First-principles data

With r2SCAN, we obtain for Li₈IrO₆ in P6₃cm (remark: doubtful: the k-mesh, or the interpolation on it, may be too coarse) a D(E) averaged from about 0.4 eV below to about 0.4 eV above E_F of 0.035 states/eV per atom.
Calculations on rocksalt lanthanum phosphide with PBEsol yield a modulus of rigidity (Hill average) of 47.37 GPa, a Hill-averaged Young's modulus of 118.3 GPa, a C11 of 182.3 GPa, a C12 of 26.80 GPa, a C44 of 33.60 GPa and a polycrystalline Poisson's ratio ν (Hill average) of 0.249.
Calculations on MgScLuO₄ in I4mm with LDA yield a calculated band gap of 2.70 eV.
Calculations on α-mercuric sulfide (under biaxial strain of -2.25% in the (101̄0) plane) with PBE+D3(BJ) (remark: without LO-TO splitting) yield an ω_max(Γ) of 321 cm^-1. Measurements on unstrained HgS (P3121) find a highest zone-centre phonon of 342 cm⁻¹ (Raman and infrared spectroscopy).
Calculations on Hg₃S₂Se in P3̄m1 with PBEsol (remark: without LO-TO splitting) yield an ω_max(Γ) of 211 cm^-1.
Calculations on SnSi4Ge5 in R3m (-0.8% uniaxial strain along [0001]) with GFN1-xTB (tight binding) yield a total energy per atom referenced to zero strain of 0.527 meV atom⁻¹ and an axial stress under uniaxial loading (tensile positive) of -0.899 GPa.
Calculations on hcp elemental silver (under biaxial strain of -3% in the (0001) plane) with revPBE+D3(BJ) (remark: without LO-TO splitting) yield an ω_max(Γ) of 196 cm^-1.
With PBEsol, we obtain for Ti3MoSi4 in Pm an enthalpy of formation of -0.71 eV/atom.
With PBE, we obtain for Mg₃Bi₂ (magnesium bismuthide) in P3̄m1 (keeping the Mg₃Sb₂ lattice) (remark: doubtful) a modulus of rigidity (Hill average) of 17.23 GPa, a Hill-averaged Young's modulus of 46.57 GPa, a C11 of 74.23 GPa, a C12 of 52.31 GPa, a C13 of 32.94 GPa and a C33 of 85.04 GPa. As measured, unstrained Mg3Bi2 (P-3m1) has a shear modulus of 13.4 GPa (resonant ultrasound spectroscopy) and a Young's modulus of 36 GPa (by resonant ultrasound spectroscopy).
Calculations on Hg₄SSeTe₂ in P3m1 with PBEsol yield an enthalpy of formation of -0.17 eV/atom.
Calculations on Sc5InAlN7 in Cm with PBEsol yield a hole effective mass (harmonic mean over directions) of 0.574 m0.
Calculations on CdMnSb2 in P4/nmm with PBEsol yield a magnetic moment of 0.00 μB/atom.
Calculations on Ga₂NAs in P4̄m2 (+3.38% [100]/[001] shear strain) with PBEsol (remark: without LO-TO splitting) yield an ω_max(Γ) of 455 cm^-1.
With rev-vdW-DF2, we obtain for NbAl in Cmmm (remark: without LO-TO splitting) an ω_max(Γ) of 312 cm^-1.
With PBE, we obtain for TeMoO₆ in P4/mmm (external pressure of 1.5 GPa) (remark: doubtful: the average over energy may be far from the value at the Fermi level itself, and can even change the other way) a D(E) averaged from about 0.2 eV below to about 0.2 eV above E_F of 0.111 states/eV per atom.
Calculations on InAl₃P₂As₂ in Pmm2 (external pressure of 1 GPa) with r2SCAN yield a calculated band gap of 1.44 eV.